{"formula": "Cs2PdBiSb", "sg": "#38", "case": "1 + 1 superlattice", "xc": "HSE06", "V/N [Å³/atom]": 41.3}
{"formula": "Zr2SnPt", "sg": "#38", "case": "3 + 3 superlattice", "xc": "MACE-MPA-0 (machine-learned potential)", "V/N [Å³/atom]": 21.4}
{"formula": "ordered GaP0.5As0.25Sb0.25", "sg": "#82", "xc": "GFN1-xTB (tight binding)", "V/N [Å³/atom]": 24.3}
{"formula": "BaSe2Te", "sg": "#113", "xc": "r2SCAN", "V/N [Å³/atom]": 30.4}
{"formula": "LiMgYAg", "sg": "#25", "case": "4 + 4 superlattice", "xc": "HSE06", "V/N [Å³/atom]": 22.0}
{"formula": "YGaGe", "sg": "P2/c", "case": "2 + 2 superlattice", "xc": "r2SCAN", "V/N [Å³/atom]": 21.9}
{"formula": "indium(II) selenide", "sg": "#58", "xc": "PBEsol", "remark": "doubtful: it relaxed to a cell whose proportions differ from the given one's by over 8%", "V/N [Å³/atom]": 25.5}
{"formula": "ordered Cd0.5Hg0.5O", "sg": "#14", "case": "2 + 2 superlattice", "observed": "Cd0.5Hg0.5O (C2/m): volume 15.04 Å³/atom (diffraction)", "xc": "rev-vdW-DF2", "V/N [Å³/atom]": 14.6}
{"formula": "ordered Zr0.5Hf0.5Si", "sg": "#31", "xc": "r2SCAN", "V/N [Å³/atom]": 17.3}
{"formula": "MgTaPtAu", "sg": "#99", "case": "3 + 3 superlattice", "xc": "r2SCAN", "V/N [Å³/atom]": 16.6}
{"formula": "IrPtSi2", "sg": "#14", "case": "2 + 2 superlattice", "xc": "HSE06", "V/N [Å³/atom]": 14.5}
{"formula": "CsPbP", "sg": "#160", "xc": "r2SCAN", "V/N [Å³/atom]": 35.9}
{"formula": "cadmium titanium oxide", "sg": "#161", "observed": "CdTiO3 (Pna21): volume 11.03 Å³/atom (diffraction)", "xc": "BEEF-vdW", "V/N [Å³/atom]": 11.9}
{"formula": "V2Ni3Pd3", "sg": "#47", "case": "1 + 1 superlattice", "xc": "r2SCAN", "V/N [Å³/atom]": 12.7}
{"formula": "NiSiGe", "sg": "#129", "case": "1 + 1 superlattice", "xc": "SevenNet-0 (machine-learned potential)", "V/N [Å³/atom]": 14.6}
{"formula": "CsRbKCu3AsP", "sg": "#160", "case": "1 + 1 superlattice", "xc": "MACE-MPA-0 (machine-learned potential)", "V/N [Å³/atom]": 29.1}
{"formula": "MnSnNi6", "sg": "#123", "case": "2 + 2 superlattice", "xc": "MACE-MPA-0 (machine-learned potential)", "V/N [Å³/atom]": 12.1}
{"formula": "L12 TaRh3", "sg": "Pm-3m", "observed": "volume 14.38 Å³/atom (diffraction)", "xc": "HISS", "V/N [Å³/atom]": 14.1}
{"formula": "ordered CrCoSi0.5Ge0.5", "sg": "#164", "case": "4 + 4 superlattice", "xc": "PET-OMat-S (machine-learned potential)", "V/N [Å³/atom]": 11.8}
{"formula": "SrY2Se2S2", "sg": "#10", "case": "3 + 3 superlattice", "xc": "PET-MAD-S 1.6+D3(BJ) (machine-learned potential)", "V/N [Å³/atom]": 28.3}
{"formula": "ordered K0.5Na0.5CdBi", "sg": "#164", "xc": "PBEsol", "V/N [Å³/atom]": 30.6}
{"formula": "TaVPd", "sg": "P4mm", "case": "1 + 1 superlattice", "xc": "revTPSS", "V/N [Å³/atom]": 15.2}
{"formula": "NdSeF", "sg": "P4/nmm", "xc": "PET-OMat-S+D3(BJ) (machine-learned potential)", "V/N [Å³/atom]": 19.2}
{"formula": "ordered RhSn0.5Si0.5S", "sg": "#2", "case": "4 + 4 superlattice", "xc": "PBEsol", "V/N [Å³/atom]": 16.8}
{"formula": "PdAu4", "sg": "#71", "xc": "EAM (force field)", "V/N [Å³/atom]": 16.5}
{"formula": "NiAu2Zn", "sg": "#123", "xc": "PET-OMat-S (machine-learned potential)", "V/N [Å³/atom]": 15.1}
{"formula": "MgMnMo2O8", "sg": "#3", "case": "1 + 1 superlattice", "xc": "r2SCAN", "V/N [Å³/atom]": 11.0}
{"formula": "Ta2Ti2WRu3", "sg": "#123", "case": "4 + 4 superlattice", "xc": "HSE06", "V/N [Å³/atom]": 15.3}
{"formula": "GeSeS", "sg": "P-4m2", "case": "2 + 2 superlattice", "xc": "r²SCAN+D3(BJ)", "V/N [Å³/atom]": 23.8}
{"formula": "Sr2La2CoRh", "sg": "C2/m", "case": "2 + 2 superlattice", "xc": "HSE06", "V/N [Å³/atom]": 33.2}
{"formula": "PtAg5", "sg": "#123", "xc": "PBEsol", "V/N [Å³/atom]": 16.3}
{"formula": "La2PdPtGa2N2", "sg": "#115", "case": "1 + 1 superlattice", "xc": "BEEF-vdW", "V/N [Å³/atom]": 18.2}